First-principles data

Compound, Space group, Case, Functional, Remark, Result, lab value
CoNiSi₄, R3̄m, under biaxial strain of -0.8% in the (0001) plane, PBE, -, volume 13 Å³ per atom, -
Cd6S5Se, P3m1, -, PBEsol, -, wavenumber of the lowest-lying optical phonon at the Brillouin zone centre (negative if imaginary) 26.45 cm-1, -
Li₃NbS₄, P4̄3m, under biaxial strain of +2.25% in the (001) plane, r2SCAN, doubtful, hole effective mass (harmonic mean over directions) 2.139 m_e, -
TiTaGe₂, Pmm2, -, PBEsol, -, crystallographic density D_x 9.659 g/cm³; average distance from each atom to its closest neighbor 2.706 Å; length of lattice vector a 2.973 Å; lattice parameter b 4.212 Å; c-axis length 5.135 Å; Ge-site bond length averaged over the 12 nearest neighbours 2.842 Å, -
10H-ZnS, P63mc, -2% uniaxial strain along [1-100], PBEsol, -, average transverse strain 0.619 %, -
ordered AlSb₀.₂₅P₀.₂₅As₀.₅, Pm, under biaxial strain of -1% in the (001) plane, PET-OMat-S (machine-learned potential), -, wavenumber of the lowest-lying optical phonon at the Brillouin zone centre (negative if imaginary) 48.54 cm-1, -
NaLaHfSnO6, I-4, +1.6% uniaxial strain along [110], r2SCAN, doubtful, electron effective mass 0.85 m_e, -
TiTaCSi, R3m, -, r2SCAN, -, volume 14 Å³ per atom, -
HfMoN₂, P6̄m2, uniaxially strained by -1.6% along [11̄00], r2SCAN, -, density of states N(E) averaged over approximately E_F ± 0.2 eV 0.394 states/eV per atom, -
Ga2B3N4As, R3m, +2.4% biaxial strain in the (0001) plane, PBE+D3(BJ), -, length of lattice vector a 2.784 Å; c-axis length 44.27 Å; crystallographic density D_x 5.076 g/cm³; average distance from each atom to its closest neighbor 1.717 Å; minimum first-shell distance around Ga 1.845 Å; longest Ga bond length in the first coordination shell 2.005 Å, -
ordered Mg₀.₁₂₅Cd₀.₈₇₅O, Pm, -, PBEsol, -, crystallographic density D_x 6.205 g/cm³; average distance from each atom to its closest neighbor 2.137 Å; length of lattice vector a 6.139 Å; lattice parameter b 3.524 Å; c-axis length 11.79 Å; interaxial angle β in the conventional cell 99.89 °, -
ordered Sn₀.₅Ge₀.₅S₁.₇₅Se₀.₂₅, P3m1, -, PBE+D3(BJ), doubtful: the gap is so narrow that the bands may be crossed or inverted, computed min. direct gap 0.710 eV, -
ordered W₀.₂₅Mo₀.₇₅S₂, Pmm2, -, GW (G₀W₀@PBE), -, computed min. direct gap 2.012 eV, -
MnS, I4̄m2, -, PBE, -, magnetization M 0.0 Bohr magnetons per atom, -
Ga₂Se₂Te, R3̄m, -, rVV10, -, volume 25 Å³ per atom, Ga2Se2Te (I41md): volume 28.26 Å³/atom (diffraction)
BaLaAg₁₀, Pmmm, -, PBEsol+D3(BJ), -, density of states N(E) averaged over approximately E_F ± 0.4 eV 0.469 states/eV per atom, -
ordered Ba₀.₅Sr₀.₅RuO₃, Fm3̄m, -, rSCAN, doubtful: it includes the strain energy of another functional's geometry, E_form -2.0 eV/atom, -
Nb₈C₅, R3̄m, -, SevenNet-l3i5 (machine-learned potential), -, G_Hill 85.48 GPa; polycrystalline Young's modulus (Hill) 222.6 GPa; elastic stiffness c11 303.6 GPa; elastic stiffness c12 112.0 GPa; elastic stiffness c13 135.1 GPa; elastic stiffness c33 319.3 GPa, -
CsSrCl₃, P1, -, PET-OMat-S (machine-learned potential), doubtful, E_form -2.5 eV/atom, -
Co, Fm3̄m, -, PBEsol, -, elastic stiffness c12 192.9 GPa; elastic stiffness c44 162.7 GPa; highest spin magnetic moment among all atomic sites 1.612 μB; Poisson's ratio (Voigt–Reuss–Hill average) 0.293; longitudinal sound velocity v_l (polycrystalline) 6.424 km s⁻¹; transverse acoustic velocity v_T in polycrystalline form 3.474 km s⁻¹, "C12 160 GPa (298 K), C44 92 GPa (298 K), Poisson's ratio 0.337 (β (fcc), 298 K); Co (P63/mmc): longitudinal speed of sound 5.827 km/s (298 K), transverse speed of sound 3.1 km/s (293 K); Co (cubic close-packed (fcc), nanocrystalline, Fm-3m): ordered moment 1.8 μB (film, 21.6 nm, for Co, 300 K, SQUID magnetometry)"
TiCo, Pm-3m, -4.5% biaxial strain in the (001) plane, PBE, doubtful, "density of states N(E) averaged over approximately E_F ± 0.2 eV 1.323 states/eV per atom; avg. Fermi velocity v_F 2.874 10⁵ m/s; total energy per atom referenced to zero strain 37.40 meV per atom; average in-plane normal stress (+ tensile, − compressive) -6.182 GPa", -
YScAlN₃, P3m1, -, r2SCAN, -, volume 11 Å³ per atom, -
Ga₂NP, P3̄m1, -, r²SCAN+rVV10, -, volume 13 Å³ per atom, -
GeSiCSn, Pm, under biaxial strain of -1% in the (010) plane, PBEsol, -, longest Si bond length in the first coordination shell 1.882 Å; strain perpendicular to the (010) plane 0.595 %, -
BiMnPbO₅, C2/m, -, PBE+U, -, magnetization M 0.2 Bohr magnetons per atom, -
GaSBr, Pmmn, -, rev-vdW-DF2, -, E_form -0.8 eV/atom, -
cubic LaTiO3, Pm-3m, -, r²SCAN+rVV10, -, density of states N(E) averaged over approximately E_F ± 0.2 eV 0.401 states/eV per atom, -
ordered ZnS₀.₄Se₀.₂Te₀.₄, C222, -, LDA, doubtful: it includes the strain energy of another functional's geometry, energy relative to the ordered Imm2 structure -0.091 meV per atom, -
tetragonal PbTiO₃, P4mm, at p = 4 GPa, PBE, -, hole effective mass (harmonic mean over directions) 0.487 m_e, -
Ga3PAs2, P3m1, P3m1 order with 33% unlike pairs, r2SCAN, -, computed min. direct gap 1.159 eV, -
Co7Zn5B3, Pmma, -, PBE, -, E_form -0.2 eV/atom, -
Au2Na, Fd-3m, -, PBE, -, density of states N(E) averaged over approximately E_F ± 0.2 eV 0.229 states/eV per atom, -